Simulation summary

D03 Fe<sub>3</sub>Ge, -1.2% [111] uniaxial strain; r2SCAN+rVV10; density of states within about 0.2 eV of the Fermi energy 0.748 states/eV per atom; Fermi-surface average of v<sub>F</sub> 3.716 10⁵ m/s; spin polarization around the Fermi energy -48.41 %; highest spin moment of any atom 2.691 Bohr magnetons; strain energy 1.245 meV atom⁻¹; uniaxial stress σ (positive in tension) -3.064 GPa; vs experiment: unstrained Fe3Ge (Pm-3m): ordered moment 2.2 μB (for Fe, magnetization and Mossbauer spectroscopy)
Zn<sub>4</sub>SrBa (Imm2); WC; density of states within about 0.2 eV of the Fermi energy 0.620 states/eV per atom
L12 FeNi<sub>3</sub> (Pm-3m), +2.4% biaxial strain in (001), no Poisson relaxation; r2SCAN meta-GGA; density of states within about 0.2 eV of the Fermi energy 0.603 states/eV per atom; Fermi-surface average of v<sub>F</sub> 3.787 10⁵ m/s; spin polarization around the Fermi energy -53.85 %; highest spin moment of any atom 3.267 Bohr magnetons; strain energy 17.16 meV atom⁻¹; average in-plane stress (σ<sub>xx</sub> + σ<sub>yy</sub>)/2 (tensile > 0) 9.877 GPa; vs experiment: unstrained FeNi3 (Cu3Au type (L1_2), Pm-3m): ordered moment 2.97 μB (for Fe, 298 K, neutron diffraction and magnetization)
RuMo<sub>2</sub>TiN<sub>4</sub> (P-3m1); DFT (PBEsol); density of states within about 0.2 eV of the Fermi energy 0.633 states/eV per atom
SnRhSr (P4/nmm), +3% [110] uniaxial strain; r2SCAN+rVV10; density of states within about 0.2 eV of the Fermi energy 0.804 states/eV per atom; strain energy 4.151 meV atom⁻¹; uniaxial stress σ (positive in tension) 1.431 GPa
Zn<sub>4</sub>Ni<sub>3</sub>Hf (I4/mmm), same cell size and shape as HfTi<sub>3</sub>Zn<sub>4</sub>; r2SCAN meta-GGA; density of states within about 0.2 eV of the Fermi energy 0.767 states/eV per atom; spin polarization around the Fermi energy 29.57 %; highest spin moment of any atom 0.491 Bohr magnetons
GaV<sub>2</sub>C (R-3m); r2SCAN meta-GGA; density of states within about 0.2 eV of the Fermi energy 0.607 states/eV per atom; Fermi-surface average of v<sub>F</sub> 3.267 10⁵ m/s; intraband plasma frequency ω<sub>p</sub> (isotropic average) 4.075 eV; ħω_p,ab 4.035 eV; c-axis Drude plasma frequency 4.154 eV; orientation-averaged ρλ product 11.99 10⁻¹⁶ Ω m²
AlZnCuNi (F-43m); r2SCAN+rVV10; density of states within about 0.2 eV of the Fermi energy 0.316 states/eV per atom; Fermi-surface average of v<sub>F</sub> 9.585 10⁵ m/s
CuAg<sub>2</sub>SbTe<sub>4</sub> (I-42m); DFT-LDA; density of states within about 0.2 eV of the Fermi energy 0.466 states/eV per atom
Mg4NiRh (Cmmm), -3% biaxial strain in the (010) plane; r2SCAN-L; density of states within about 0.2 eV of the Fermi energy 0.396 states/eV per atom; strain energy 14.26 meV atom⁻¹; average in-plane stress (σ<sub>xx</sub> + σ<sub>yy</sub>)/2 (tensile > 0) -4.551 GPa
Ga<sub>2</sub>Cu<sub>2</sub>Y (I4/mmm), same cell size and shape as YZn<sub>2</sub>Ga<sub>2</sub>; WC; density of states within about 0.2 eV of the Fermi energy 0.477 states/eV per atom
MgIrCu<sub>2</sub> (P4/mmm); AM05; density of states within about 0.2 eV of the Fermi energy 0.539 states/eV per atom; Fermi-surface average of v<sub>F</sub> 4.966 10⁵ m/s
AlInY<sub>2</sub> (Amm2); r2SCAN meta-GGA; density of states within about 0.2 eV of the Fermi energy 0.816 states/eV per atom; intraband plasma frequency ω<sub>p</sub> (isotropic average) 3.147 eV; orientation-averaged ρλ product 17.92 10⁻¹⁶ Ω m²
InMoTaC (P-3m1); WC; density of states within about 0.2 eV of the Fermi energy 0.534 states/eV per atom
MoTa<sub>2</sub>Hf (P4/mmm); N12; density of states within about 0.2 eV of the Fermi energy 1.293 states/eV per atom; Fermi-surface average of v<sub>F</sub> 4.003 10⁵ m/s; G<sub>VRH</sub> 23.13 GPa; Hill Young's modulus E<sub>H</sub> 66.57 GPa; elastic stiffness constant C<sub>11</sub> 316.7 GPa; elastic stiffness constant C<sub>12</sub> 106.4 GPa
GaIrRuV (F-43m); PBEsol+SOC; density of states within about 0.2 eV of the Fermi energy 1.038 states/eV per atom; highest spin moment of any atom 0.918 Bohr magnetons; largest absolute orbital contribution to an atom's magnetic moment 0.031 Bohr magnetons
Co<sub>2</sub>RuFeZr<sub>2</sub>Sc<sub>2</sub> (I4mm), +2.4% biaxial strain parallel to (001); r2SCAN+rVV10; density of states within about 0.2 eV of the Fermi energy 0.391 states/eV per atom; strain energy 18.84 meV atom⁻¹; average in-plane stress (σ<sub>xx</sub> + σ<sub>yy</sub>)/2 (tensile > 0) 7.763 GPa
Zn<sub>3</sub>PdY<sub>3</sub>Si<sub>2</sub> (P-62m); WC; density of states within about 0.2 eV of the Fermi energy 0.444 states/eV per atom
GeSi<sub>5</sub>C<sub>2</sub> (R3m); DFT (PBEsol); density of states within about 0.2 eV of the Fermi energy 0.215 states/eV per atom
Hf3ZrC4 (P4/mmm); SCAN; density of states within about 0.2 eV of the Fermi energy 0.126 states/eV per atom
AgTi (Pmma), -2.4% biaxial strain parallel to (010); LDA+SOC; density of states within about 0.2 eV of the Fermi energy 1.320 states/eV per atom; highest spin moment of any atom 0.589 Bohr magnetons; largest absolute orbital contribution to an atom's magnetic moment 0.006 Bohr magnetons
AgPdHfSi<sub>2</sub> (I-4m2); r2SCAN meta-GGA; density of states within about 0.2 eV of the Fermi energy 0.278 states/eV per atom; intraband plasma frequency ω<sub>p</sub> (isotropic average) 4.393 eV; ħω_p,ab 4.287 eV; c-axis Drude plasma frequency 4.596 eV; orientation-averaged ρλ product 16.35 10⁻¹⁶ Ω m²; bulk resistivity × MFP, basal plane 17.35 10⁻¹⁶ Ω m²
Ti2PdAg (Fm-3m), on the lattice of Sc2PdAg; r2SCAN+rVV10; density of states within about 0.2 eV of the Fermi energy 0.946 states/eV per atom; Fermi-surface average of v<sub>F</sub> 3.344 10⁵ m/s; spin polarization around the Fermi energy 25.33 %; highest spin moment of any atom 1.070 Bohr magnetons
SnZr<sub>3</sub> (P6<sub>3</sub>/mmc); TASK; density of states within about 0.2 eV of the Fermi energy 0.718 states/eV per atom